{"compound": "Ni₄VGe", "space_group": "C2/m", "method": "DFT-r2SCAN", "volume [Å³/atom]": 11.2}
{"compound": "MgBa₃O", "space_group": "Pm3̄m", "method": "DFT-r2SCAN", "volume [Å³/atom]": 35.1}
{"compound": "Sn₁₆O₃₁Se", "space_group": "Fmm2", "method": "r2SCANh", "volume [Å³/atom]": 12.3}
{"compound": "InSrN", "space_group": "P4/nmm", "method": "DFT-r2SCAN", "volume [Å³/atom]": 20.9}
{"compound": "InSbTe₃", "space_group": "R3m", "method": "r2SCAN+rVV10", "volume [Å³/atom]": 32.1}
{"compound": "MnGa2S4", "space_group": "I-4", "method": "DFT-r2SCAN", "volume [Å³/atom]": 21.9, "experiment": "MnGa2S4 (C2/c): volume 20.77 Å³/atom (diffraction)"}
{"compound": "Sn₇Ag₂₄Rh", "space_group": "Imm2", "method": "DFT-r2SCAN", "volume [Å³/atom]": 18.5}
{"compound": "Zr₁₅CeCa₁₆O₄₈", "space_group": "P1̄", "method": "r2SCAN0", "volume [Å³/atom]": 12.8}
{"compound": "CuPr₃Si₃", "space_group": "Imm2", "method": "DFT-PBEsol", "volume [Å³/atom]": 22.3}
{"compound": "Au₅Mg₂", "space_group": "C2/c", "method": "DFT-r2SCAN", "volume [Å³/atom]": 17.4}
{"compound": "CaTi2F10", "space_group": "C2/m", "method": "PBE0", "volume [Å³/atom]": 16.6}
{"compound": "BeMgTe₂", "space_group": "I4̄2d", "method": "DFT-HSE06", "volume [Å³/atom]": 27.5}
{"compound": "ordered MgSe₀.₂S₀.₈", "space_group": "R3̄m", "method": "DFT-r2SCAN", "volume [Å³/atom]": 18.2}
{"compound": "Ba3MgSi2O8", "space_group": "C2/c", "method": "DFT-r2SCAN", "volume [Å³/atom]": 14.2}
{"compound": "corundum-type Ta₂Mg₄O₉", "space_group": "P3̄c1", "method": "DFT-HSE06", "volume [Å³/atom]": 10.8, "experiment": "volume 10.82 Å³/atom (diffraction)"}
{"compound": "VBiSrO₅", "space_group": "P1̄", "method": "r2SCAN+U", "volume [Å³/atom]": 15.9}